crystal; symmetry; system; theory; remark; result; observed
Sr2Pd2SiGe5; Amm2, orthorhombic; -; r2SCAN; -; formation energy from the elements -0.56 eV/atom; -
BiSAt; P21/m; -; HISS; -; "calculated widest DOS gap near the Fermi level EF 2.100 eV; calculated occupied-unoccupied gap 2.100 eV"; -
Hf2Pt2InSb; I-42d; (110) surface, 4.5 Å film; mBEEF; -; E_vac − E_CBM 4.14 eV; -
Hf10PtSb5; C2, monoclinic; neutral interstitial hydrogen atom (H_i), 32-atom cell, from the pure elements; BLYP; doubtful: it includes the strain energy of another functional's geometry; energy of formation -0.57 eV; -
Rb2CdSnTe4(100) surface; I-42m, tetragonal; 4.4 Å film; HSE06; -; calculated minimum direct band gap 2.450 eV; -
Cs2PtF4Br2; I4/mmm, tetragonal; -; PBEsol; -; CBM effective mass 0.40 m_e; -
BaNCOI(001) surface; Pnma, orthorhombic; 5.9 Å film; HSE12s; -; calculated minimum direct band gap 5.285 eV; -
MgCu2SnSe4; Pmn21, orthorhombic; -; r2SCAN; -; formation energy from the elements -0.61 eV/atom; -
Ta3V8Au; P3m1, trigonal; -; HSE06; -; "average DOS within approximately ±0.4 eV of the Fermi level 0.669 states/eV per atom; G_VRH 69.14 GPa; modulus of elasticity (Hill average) 186.8 GPa; single-crystal elastic constant C11 306.5 GPa; single-crystal elastic constant C12 169.8 GPa; single-crystal elastic constant C13 151.9 GPa"; -
BaLaNO(11-20) surface; R3m, rhombohedral; 5.7 Å film; HSE06; -; E_vac − E_VBM 2.66 eV; -
Mn2Rh3Sb(10-10) surface; P-3m1, trigonal; 3.8 Å film; HSE06; -; work function 4.29 eV; -
Mg5La2Sc(100) surface; I4/mmm, tetragonal; 10.0 Å film; r2SCAN; doubtful: the cells may differ in a second way, such as a distortion that only some of them made, so their differences needn't come from the stated change; average DOS within approximately ±0.2 eV of the Fermi level 0.801 states/eV per atom; -
CsB3H3; Fm-3m, cubic; -; r2SCAN; -; a 9.565 Å; a = 9.564 Å (diffraction)
InGaAl2Sb4; Amm2, orthorhombic; neutral interstitial copper atom (Cu_i), 32-atom cell; r2SCAN+D4; -; "calculated widest DOS gap near the Fermi level EF 0.465 eV; calculated occupied-unoccupied gap 0.000 eV"; -
Sn2PbP2Se6; P-3, trigonal; -; TM; doubtful: the cell isn't fully relaxed; "orientationally averaged effective hole mass (harmonic average) 0.222 m_e; E_mix (ref. Sn3P2Se6 and Pb3P2Se6, both P-3) 7.200 meV/atom"; -
MnFe2Co9; P4/mmm, tetragonal; -; r2SCAN-L; doubtful: it includes the strain energy of another functional's geometry; formation energy from the elements 0.03 eV/atom; -
Pb2CdS2Se; P1, triclinic; -; HSE06; -; "calculated minimum direct band gap 1.708 eV; orientationally averaged effective hole mass (harmonic average) 0.513 m_e"; -
YAgS2; C2/m, monoclinic; neutral vacant yttrium site (Va_Y), 32-atom cell; TM; -; "calculated widest DOS gap near the Fermi level EF 1.952 eV; calculated occupied-unoccupied gap 0.000 eV"; -
copper aluminium ditelluride (CuAlTe2); I-42d, tetragonal; substitutional manganese on the copper site (Mn_Cu), 1 in 8; PBEsol; -; "net spin magnetic moment per cell 4.07 Bohr magnetons; largest atomic spin magnetic moment 3.695 Bohr magnetons"; -
Ti5Se4; I4/m; Bi substituting for Ti (7-fold site), 6.67% Bi; PBEsol; -; average DOS within approximately ±0.4 eV of the Fermi level 0.701 states/eV per atom; -
zinc tantalate (ZnTa2O6); P42/mnm, tetragonal; -; PBEsol; -; "min. optical phonon freq. at Γ (imag. as negative) 39.08 cm^-1; average ε∞ 5.701; n∞ (orientational average) 2.388; birefringence (ne − no) 0.080"; -
TiHf2C2N; P3m1, trigonal; -; PBEsol+DMFT; -; "largest persistent d-electron local moment in the paramagnet 0.054 Bohr magnetons; largest instantaneous d-shell moment m_inst 1.470 Bohr magnetons"; -
Nb6PtAl; Pm-3, cubic; neutral niobium antisite on the aluminum site (Nb_Al), 32-atom cell, from the pure elements; PET-MAD-S 1.6 (machine-learned potential); -; energy of formation 0.74 eV; -
InCrO3; Pnma; (001) surface, 10.3 Å film; r2SCAN+rVV10; not the ground state; E_vac − E_VBM 5.10 eV; -
Al2PAs; -; (110) surface slab, about 8 Å thick, with Sb for the outermost As; PBEsol; -; E_vac − E_CBM 4.37 eV; -
V5Pd7; C2/m, monoclinic; -; MEAM (force field); -; bulk modulus B0 220 GPa; -
keithconnite (Pd20Te7); -; substitutional cadmium on the palladium site (Cd_Pd) (site 3 of 4), 1 in 20; PBEsol; -; substitution energy 0.14 eV; -
TaPt2Pd; Pmmn, orthorhombic; -; r2SCAN+SOC; -; formation energy from the elements -0.71 eV/atom; -
NbVSe4; C2/m, monoclinic; -; r2SCAN+D3(BJ); -; "average DOS within approximately ±0.4 eV of the Fermi level 0.225 states/eV per atom; spin polarisation of the electronic states near the Fermi level -35.97 %; largest atomic spin magnetic moment 1.408 Bohr magnetons; E_mix (ref. NbSe2 and VSe2, both P63/mmc) -7.887 meV/atom"; -
Gd3Cu3Sb4; I-43d, cubic; neutral antimony antisite on the copper site (Sb_Cu), 40-atom cell, from the pure elements; r2SCAN; doubtful; energy of formation 3.24 eV; -
CaYCuSTe2; Cmcm, orthorhombic; substitutional strontium on the calcium site (Sr_Ca), 1 in 6; r2SCAN; -; substitution energy -0.42 eV; -
Na2PdH4; I4/mmm; Ag substituting for Pd, 1 in 4; HSE06; doubtful: it includes the strain energy of another functional's geometry; substitution energy 3.18 eV; -